First-principles data

[PET-OMat-S (machine-learned potential)] Ta₅NbC₂As₂ (space group Amm2): volume per atom = 14.9 A^3/atom
[rev-vdW-DF2] Ta₃W (space group Immm), strained +5.4% in shear between [100] and [010]: density of states within about 0.2 eV of the Fermi energy = 0.934 states/eV per atom, average Fermi velocity = 4.876 10⁵ m/s, elastic strain energy = 9.999 meV per atom, shear stress component = 3.455 GPa
[PBEsol+U] UAu₂Si₂ (space group P4/nmm) (remark: not the ground state): magnetization M = 0.52 Bohr magnetons per atom
[GGA-PBEsol] Ge4SPoTe2 (space group Fmm2): formation energy from the elements = -0.07 eV atom⁻¹
[HSE06+D3(BJ)] C₄H₁₂I₂CuN₂₀ (space group P4nc): formation energy from the elements = -0.01 eV atom⁻¹
[r²SCAN] NaGaS₂ (space group I4̄2d): CBM effective mass = 0.31 m_0
[HSE] Ti₃Pd₅ (space group P4/mmm): density of states within about 0.2 eV of the Fermi energy = 0.464 states/eV per atom
[LDA (VWN)] RuAu₇ (space group Fm3̄m): density of states within about 0.2 eV of the Fermi energy = 0.917 states/eV per atom
[GGA-PBEsol] HfTa₃ (space group Fm3̄m): density of states within about 0.2 eV of the Fermi energy = 1.543 states/eV per atom, average Fermi velocity = 4.778 10⁵ m/s
[HSE] V₄Mn (space group I4/m): wavenumber of the lowest-lying optical phonon at the Brillouin zone centre (negative if imaginary) = 214.1 cm-1
[MS-PBEl] KSmSe₂ (space group R3̄m): magnetization M = 1.25 Bohr magnetons per atom
[LDA] W₂NbAl₅ (space group I4/mmm): computed band gap = 0.00 eV
[GGA-PBEsol] CsKVF₂Br₄ (space group I4̄m2): volume per atom = 29.6 A^3/atom
[r²SCAN+D3(BJ)] OsO2F4 (space group P61), +0.5% biaxial strain in the (0001) plane: volume per atom = 13.6 A^3/atom
[WC] Pd7In (space group I4/mmm), -3% uniaxial strain along [001]: computed band gap = 0.00 eV
[WC] MnTcF6 (space group Fm-3m), spins alternating (111) planes: maximum site-projected spin moment = 4.438 Bohr magnetons
[GGA-PBEsol] Co₄Rh₅Zn (space group P4/mmm), +2% [100] uniaxial strain, lateral dimensions fixed: magnetization M = 0.83 Bohr magnetons per atom
[r²SCAN] KRbCd₂Ir₂Cl₁₂ (space group C2), under uniaxial strain of -1% in the [100] direction: lattice constant a = 15.35 angstrom, unit-cell parameter b = 11.34 angstrom, lattice constant c = 6.555 angstrom, density ρ = 3.716 g/cc, average nearest-neighbor distance = 2.479 angstrom, minimum distance from Rb to its nearest neighbors = 3.202 angstrom
[HSE] FePt₂Ni (space group P4/mmm), (001) plane strained biaxially by +1.5%, remaining dimensions unchanged: density of states within about 0.2 eV of the Fermi energy = 0.241 states/eV per atom, spin polarization near the Fermi level = -36.97 %, maximum site-projected spin moment = 3.761 Bohr magnetons
[GGA-PBEsol] V2ReAl (space group P42/mmc): volume per atom = 13.6 A^3/atom
[WC] IrPd₃ (space group Pm3̄m) (remark: doubtful): average Fermi velocity = 3.181 10⁵ m/s
[PBEsol+DMFT] Ti6Fe2Co3Ir (space group I4mm), -4.5% biaxial strain in the (110) plane: maximum PM-phase persistent d-shell moment = 0.437 Bohr magnetons, largest unscreened (instantaneous) d-shell local moment = 1.691 Bohr magnetons, quasiparticle mass enhancement 1/Z = 1.436
[optB86b-vdW] Zn₃S₂Se (space group P6₃mc), pressure: 2 GPa: median optical transition energy = 5.899 eV
[GGA-PBEsol] Ta₅Ni (space group P6₃/mmc): lattice constant a = 5.321 angstrom, lattice constant c = 8.280 angstrom, density ρ = 15.76 g/cc, average nearest-neighbor distance = 2.720 angstrom
[HSE] Ca₆MoWO₁₂ (space group R3̄), under uniaxial strain of +3% in the [112̄0] direction: computed band gap = 4.11 eV
[HSE] Ca₂Ir₃Sn (space group R3̄m): computed band gap = 0.00 eV
[GLLB-SC] Ga₃Al₅PAs₇ (space group Pm): computed direct band gap = 1.898 eV
[r²SCAN] SrRuO3 (space group I4/mcm) (remark: doubtful): maximum site-projected spin moment = 1.122 Bohr magnetons [expt.: SrRuO3 (Pnma): ordered moment = 1.4 μB (for Ru, neutron powder diffraction)]
[WC] MnGa₂ (space group P4/mmm): magnetization M = 0.48 Bohr magnetons per atom
[PET-MAD-S 1.6 (machine-learned potential)] AgAuGa₂Te₈ (space group P1̄): bulk modulus K = 36 GPa
[SevenNet-0 (machine-learned potential)] Cd₂Gd (space group Fd3̄m): bulk modulus K = 44 GPa
[HSE06+D3] C₂H₆O₆ (space group P2₁/c) (remark: without LO-TO splitting): ω_max(Γ) = 3189 cm-1 [expt.: highest zone-centre phonon = 3498 cm⁻¹ (295 K, polarized infrared reflectance)]